Calculated properties

## rhombohedral Al₂GaScO₆ (R3)
r²SCAN results
formation energy: -3.10 eV atom⁻¹

## YNi2B2C (I4/mmm)
PBEsol results
density of states within about 0.4 eV of the Fermi energy: 0.392 states/eV per atom

## rhombohedral Mg₄CdSeTe₄ (R3̄m), neutral lithium interstitial (Liᵢ), supercell size: 30 atoms
PBEsol results
maximum change in position of a host atom: 0.231 angstrom

## trigonal Al₂In₂As₃N (P3m1)
PBEsol results
formation energy: -0.21 eV atom⁻¹

## calcite-type AlBO₃, tin substitutional on aluminum (Sn_Al), 1 out of 8
r²SCAN results
total magnetization of the cell: 1 μ_B

## hexagonal ZnTe (P6₃mc)
PET-MAD-S 1.6 (machine-learned potential) results
volume per atom: 28.5 A^3/atom
expt.: volume 27.59 Å³/atom (diffraction)

## Cd2SSe (P3m1), (11-20) surface, 8.4 Å film
r²SCAN results
ionisation energy: 6.25 eV

## Fe2AlB2 (Cmmm), (100) surface, 5.8 Å film
LDA results
net magnetic moment μ: 0.31 Bohr magnetons per atom

## tetragonal BiOCl (P4/nmm), isolated sheet, layer number N = 1
PBE+D3(BJ) results
ionisation energy: 7.45 eV

## pyrite PdSe₂(1 0 0) slab, 12.4 Å thick
PET-OMat-S (machine-learned potential) results
surface energy: 0.20 J m⁻²

## tetragonal GaIn₂Al₅As₈ (I4̄m2)
r²SCAN+D3(BJ)-ATM results
volume per atom: 23.9 A^3/atom

## θ-TaN(112̄0) slab, 4.4 Å thick
PBE results
density of states within about 0.2 eV of the Fermi energy: 1.057 states/eV per atom

## hexagonal MoN (P6₃/mmc), tungsten substitutional on molybdenum (W_Mo) (site 1 of 2), dopant: W, 25%
PBEsol results
density of states within about 0.4 eV of the Fermi energy: 0.383 states/eV per atom

## M'-type TaYO₄, nitrogen substitutional on oxygen (N_O) (3-fold site), dopant: N, 6.25%
PBE results
calculated widest band gap in the vicinity of the Fermi level: 2.734 eV
calculated HOMO-LUMO gap: 0.626 eV
expt.: TaYO4 (P2/c): optical gap 5.1 eV (at an unstated temperature, from absorption and luminescence, on a powder)

## tetragonal BiPtHf (I4mm), neutral hafnium self-interstitial (Hfᵢ), 27-atom cell, chemical potentials of the pure elements
PET-OMat-S (machine-learned potential) results
E_form: 1.49 eV

## trigonal AlGaInN₃(112̄0) slab (P3m1), 8.2 Å thick
PBE results
electron affinity (EA): 4.35 eV

## hexagonal Al₅Mo (P6₃22)
r²SCAN results
length of lattice vector a: 4.869 angstrom
unit-cell edge length c: 8.826 angstrom
expt.: a = 4.912, c = 8.86 Å (diffraction)

## Li2AlInTe4 (I-4)
PBEsol results
vL (polycrystal): 3.106 km s⁻¹
transverse elastic wave velocity in the polycrystal: 1.581 km s⁻¹
Debye temperature derived from elastic moduli: 167.9 K

## K2ClBr (R-3m), (11-20) surface, 6.8 Å film
HSE06@PBE results
calculated energy gap: 5.00 eV

## Al3PAsSb (Cm), (010) surface, 4.1 Å film
PBEsol results
avg. NN distance rNN: 2.380 angstrom
distance between the top and bottom atomic planes of the slab: 3.079 angstrom
minimum distance between any two atoms: 2.297 angstrom

## trigonal WSi₂C₃ (P3m1), nitrogen substitutional on carbon (N_C) (site 4 of 6), 1 out of 24
PET-MAD-S 1.6 (machine-learned potential) results
substitution energy: -1.46 eV

## rhombohedral HgBe₃S₂Se₂(112̄0) slab (R3m), 3.6 Å thick
PBEsol results
avg. NN distance rNN: 2.118 angstrom
distance between the top and bottom atomic planes of the slab: 2.981 angstrom
minimum distance between any two atoms: 1.996 angstrom

## orthorhombic SnCuAg₂(1 0 0) slab (Pmn2₁), 9.5 Å thick
PBEsol results
remark: doubtful: it includes the strain energy of another functional's geometry
surface energy: 0.81 J m⁻²

## trigonal Sn₃SeTe₂(112̄0) slab (P3̄m1), 6.7 Å thick
r²SCAN results
electron work function: 4.28 eV